Computed values

At the GGA-PBEsol level, WMoN in I41md shows an a-axis length of 4.238 Å, a unit cell dimension c of 7.920 Å, a density of 13.72 g/cm³, a mean nearest-neighbour (NN) spacing of 2.088 Å, a shortest center-to-vertex distance in the N coordination polyhedron of 2.087 Å and a first-shell N bond distance (max.) of 2.122 Å.
At the PBE+D3(BJ) level, CdSnO3 in Pnma shows an atomic volume of 13 A^3/atom.
According to GW (G0W0 from PBEsol), CuAlC2O6 in R-3 has a computed Eg^dir of 2.933 eV.
According to GGA-PBE, a two-dimensional structure of HfSeO (remark: doubtful) has an ionization potential of 3.7 eV.
At the GGA-PBEsol level, ZnAuAlO4 in R3m (under 16 GPa) shows an a-axis length of 3.243 Å, a unit cell dimension c of 24.26 Å, a density of 7.967 g/cm³, a mean nearest-neighbour (NN) spacing of 1.904 Å, a shortest center-to-vertex distance in the O coordination polyhedron of 1.836 Å and a first-shell O bond distance (max.) of 2.095 Å.
At the GGA-PBE level, B2 RuAl (biaxially strained by +1% in the (111) plane) shows a frequency of the lowest Γ-point optical mode (negative values denote imaginary frequencies) of 294.4 1/cm.
At the MACE-MPA-0 (machine-learned potential) level, alpha-SnSe (remark: doubtful: it includes the strain energy of another functional's geometry) shows an E_form of -0.4 eV/atom. When it is measured, the formation enthalpy is -88.7 kJ/mol (298.15 K).
According to r²SCAN, FeNiSi2O6 in C2/c has a largest local spin magnetic moment μ_spin of 3.640 Bohr magnetons.
According to GGA-PBEsol, Mg3P2 in P-3m1 has a density of 2.332 g/cm³, a mean nearest-neighbour (NN) spacing of 2.579 Å, an a-axis length of 4.137 Å, a unit cell dimension c of 6.478 Å and a ⟨d⟩ from the P site to its 7 NNs of 2.671 Å. When Mg3P2 (anti-Mn2O3 type, Ia-3) is measured, the density is 2.06 g/cm³ (298 K).
According to MACE-MPA-0 (machine-learned potential), Zr3NbTi4Si8 in Pmm2 (-1.6% biaxial strain in the (001) plane) has an atomic volume of 16 A^3/atom.
At the GGA-PBE level, elpasolite Cs2LiLaCl6 (under 3 GPa) shows an a-axis length of 10.42 Å, a density of 3.662 g/cm³, a mean nearest-neighbour (NN) spacing of 2.748 Å, a shortest center-to-vertex distance in the La coordination polyhedron of 2.730 Å, a first-shell La bond distance (max.) of 2.730 Å and a (V − V0)/V0 of -11.28 %. Experimentally, Cs2LiLaCl6 (elpasolite (cubic K2NaAlF6 type), Fm-3m) at ambient pressure has a = 10.724 Å (powder X-ray diffraction). Experimentally, Cs2LiLaCl6 (elpasolite, Fm-3m) has a density of 3.3 g/cm³ (single crystal, Ce-doped).
At the LDA level, Ga2ScN3 in P63mc shows a mh* (harmonic average over directions) of 0.629 m_0.
At the SevenNet-0+D3(BJ) (machine-learned potential) level, half-Heusler TiNiSn in F-43m (+2.25% biaxial strain in the (001) plane) shows a strain energy of 9.685 meV atom⁻¹ and a mean in-plane stress σ∥ (positive = tensile) of 4.115 GPa.
According to GGA-PBE, MnS in R-3m (under uniaxial strain of -0.8% in the [0001] direction) has an a-axis length of 3.651 Å, a unit cell dimension c of 8.750 Å, a density of 4.291 g/cm³, a mean nearest-neighbour (NN) spacing of 2.563 Å, a shortest center-to-vertex distance in the Mn coordination polyhedron of 2.563 Å and a first-shell Mn bond distance (max.) of 2.563 Å. When unstrained MnS (Fm-3m) is measured, the density is 4 g/cm³.
At the vdW-DF-cx level, Sn4S2Se3Te3 in P3m1 (remark: doubtful: it relaxed to a cell whose proportions differ from the given one's by over 8%) shows an atomic volume of 27 A^3/atom.
According to PBE+D3(BJ), TaIrS4 in Pmn21 (+1.6% biaxial strain in (001), no Poisson relaxation) has a mean nearest-neighbour (NN) spacing of 2.396 Å, a shortest center-to-vertex distance in the S coordination polyhedron of 2.342 Å and a first-shell S bond distance (max.) of 2.614 Å.
At the GLLB-SC level, SnZnO2 in P4mm (under 1.5 GPa) shows an electron effective mass m* of 0.51 m_0.
At the r²SCAN level, TiPtSi in Pnma (-2.4% biaxial strain in the (100) plane) shows an a-axis length of 6.502 Å, a lattice parameter b of 3.706 Å, a unit cell dimension c of 7.173 Å, a density of 10.42 g/cm³, a mean nearest-neighbour (NN) spacing of 2.435 Å and a shortest center-to-vertex distance in the Ti coordination polyhedron of 2.609 Å. When TiPtSi (Pnma) is measured, a = 6.335, b = 3.801, c = 7.336 Å (powder XRD, on the paper's own axes).
At the PBE+U level, Ba3IrMn2O9 in R-3m shows a net magnetic moment μ of 0.5 Bohr magnetons per atom.
At the r²SCAN level, CaZnO2 in R-3m shows an electron effective mass m* of 0.36 m_0.
According to MACE-MPA-0 (machine-learned potential), WFe2Al in Fm-3m (remark: not the ground state) has a K0 of 240 GPa.
According to optB88-vdW, Rh2Se3 in R-3c (under 1.5 GPa) has a computed VBM–CBM gap of 0.0 eV.
At the GGA-PBEsol level, CsGeI2Br in Pmmm (biaxially strained by +2% in the (001) plane) shows a first-shell Cs bond distance (max.) of 4.810 Å and a relative change in the (001) interplanar spacing of -1.200 %.
According to PET-OMat-S (machine-learned potential), Cu8O2SeS in F-43m (-2% biaxial strain in the (001) plane) has a strain energy of -0.779 meV atom⁻¹ and a mean in-plane stress σ∥ (positive = tensile) of 0.174 GPa.
At the PW91 level, a sheet of Mo2SeS3 (-1.6% uniaxial strain along a shortest lattice vector) shows a mh* (harmonic average over directions) of 0.617 m_0.
At the MACE-MPA-0 (machine-learned potential) level, ScBa2TaO6 in Amm2 (remark: without LO-TO splitting) shows a highest optical phonon frequency at Γ of 735 1/cm.
According to LDA, Pd6SiGe2 in P-6 has a DOS near EF (about ±0.2 eV) of 0.231 states/eV per atom.
According to GGA-PBEsol, Fe2Co3Ni3 in Pmmm (biaxially strained by +1.5% in the (001) plane) has a DOS near EF (about ±0.2 eV) of 0.849 states/eV per atom, a near-EF spin polarization of -57.84 %, a largest local spin magnetic moment μ_spin of 2.646 Bohr magnetons, a strain energy of 3.035 meV atom⁻¹ and a mean in-plane stress σ∥ (positive = tensile) of 3.251 GPa.
At the PBE0@PBE level, InGaO3 in Cm (uniaxial ε_[001] = +3%, ε⊥ = 0) shows a computed VBM–CBM gap of 3.3 eV. As measured, unstrained InGaO3 (β-Ga2O3 type, C2/m) has a band gap of 3.3 eV (approximate).
According to GGA-PBE, BiAlPAs in R3m has a computed VBM–CBM gap of 0.0 eV.
At the GGA-PBE level, HgIn in R-3m (biaxially strained by -0.75% in the (0001) plane) shows a computed VBM–CBM gap of 0.0 eV. Measurements on unstrained HgIn (R-3m) find a band gap of 0 eV (a metal, no gap).
At the vdW-DF2 level, W2Mo2SeTe7 in P3m1 shows a mh* (harmonic average over directions) of 1.318 m_0.